Calculated properties

According to vdW-DF3-opt1, TiAuNiGa (space group #216) has a density of states within about 0.2 eV of the Fermi level of 0.610 states/eV per atom and a mean Fermi velocity of 3.970 10⁵ m/s.

At the PET-MAD-S 1.6 (machine-learned potential) level, Ag2CuGeSe2Te2 (space group P1) shows a shear modulus (Hill average) of 7.88 GPa, a Young's modulus (Hill average) of 21.47 GPa, a Poisson's ratio (Hill average) of 0.363, a longitudinal speed of sound in a polycrystal of 2.502 km/s, a transverse speed of sound in a polycrystal of 1.161 km/s and an elastic Debye temperature of 129.5 K.

At the PET-OMat-S (machine-learned potential) level, Ba2EuSb2 (space group #164) shows an elastic constant C44 of 15.76 GPa, a Poisson's ratio (Hill average) of 0.313, a longitudinal speed of sound in a polycrystal of 2.816 km/s, a transverse speed of sound in a polycrystal of 1.468 km/s and an elastic Debye temperature of 140.0 K.

At the r²SCAN level, RuPt2AgIr4 (space group #166) shows a net magnetic moment of 0.57 μB per atom.

According to PET-MAD-S 1.6 (machine-learned potential), AlAsSSe3 (space group P1) (+1.6% uniaxial strain along [010]) has a volume of 27.2 Å³ per atom.

At the PET-OMat-S (machine-learned potential) level, HgMgSeTe (space group R3m) (remark: without LO-TO splitting) shows a highest zone-center phonon frequency of 274 cm⁻¹.

At the G0W0+BSE level, ZrSe2O6 (space group #164) shows a binding energy of the lowest direct exciton of 0.757 eV, an energy of the lowest bright exciton of 5.456 eV and a refractive index at 589 nm with excitons of 2.011.

According to HSE06, CaZnGa3 (space group #119) has a lowest optical phonon at the zone centre (negative if imaginary) of 67.58 cm⁻¹.

According to GGA-PBEsol, La3Ru2Zn4 (space group #12) has a bulk modulus of 68 GPa.

At the WC level, Hg2SnSTeSe (space group Cmcm) shows a density of states within about 0.4 eV of the Fermi level of 0.358 states/eV per atom.

Measurements on unstrained YN (Fm-3m) find a smallest direct gap of 1.45 eV (powder, optical absorption edge). According to QSGW, rock-salt YN (space group Fm-3m) (+0.75% uniaxial strain along [001]) has a calculated smallest direct gap of 1.858 eV.

At the vdW-DF3-opt2 level, Ti5Ir6Al (space group #71) shows a formation energy of -0.92 eV per atom.

At the GGA-PBEsol level, LiSc2Ni (space group #123) shows a formation energy of -0.18 eV per atom.

According to HISS, Mn2SnGe (space group I4mm) (+3% biaxial strain in the (001) plane) (remark: doubtful: the cells may be in different spin or electronic states, so their differences needn't come from the stated change) has a density of states within about 0.2 eV of the Fermi level of 0.165 states/eV per atom, a mean Fermi velocity of 3.249 10⁵ m/s, an energy relative to the unstrained cell of -17.15 meV/atom and a mean in-plane stress, positive in tension of 4.817 GPa.

According to r2SCAN+D3(BJ), Y2Pd3ZnSi4 (space group #115) (-1% (001) biaxial strain) has a volume of 16.7 Å³ per atom.

Measurements on unstrained WSi2 (I4/mmm) find a volume of 13.48 Å³/atom (diffraction). At the GGA-PBEsol level, hexagonal tungsten disilicide (space group #180) (ε_[1-100] = -0.8%, uniaxial) shows a volume of 13.3 Å³ per atom.

At the N12 level, SiCl2F3I (space group #64) (external pressure of 2 GPa) shows a calculated smallest direct gap of 2.339 eV.

According to r²SCAN, RuCo3Ni3 (space group #160) (+1.5% (0001) biaxial strain) has a calculated band gap of 0.00 eV.

At the r²SCAN level, Nb4GeC3 (space group #194) shows a density of states within about 0.4 eV of the Fermi level of 0.411 states/eV per atom.

According to r²SCAN, In2Au4BiSb (space group #38) (ε_[010] = +0.8%, uniaxial) has a volume of 22.5 Å³ per atom.

At the GGA-PBEsol level, LiAgScAlS4 (space group #82) shows an elastic constant C13 of 46.24 GPa, an elastic constant C33 of 64.18 GPa, an elastic constant C44 of 15.93 GPa, a Poisson's ratio (Hill average) of 0.384, a longitudinal speed of sound in a polycrystal of 4.805 km/s and a transverse speed of sound in a polycrystal of 2.087 km/s.

According to vdW-DF2, GeCl2F3I (space group #64) (external pressure of 0.5 GPa) has a mean electron effective mass of 0.79 electron masses.

As measured, MnGa2Se4 (I-4) has an ordered moment of 4.8 μB (for Mn, neutron powder diffraction at 4.2 and 3 K). At the WC level, MnGa2Se4 (space group I-4) shows a largest spin moment on one atom of 4.192 μB.

At the r²SCAN level, CaCo2Ga2 (space group #139) (lattice fixed to that of CaCo2Si2) shows a calculated band gap of 0.00 eV.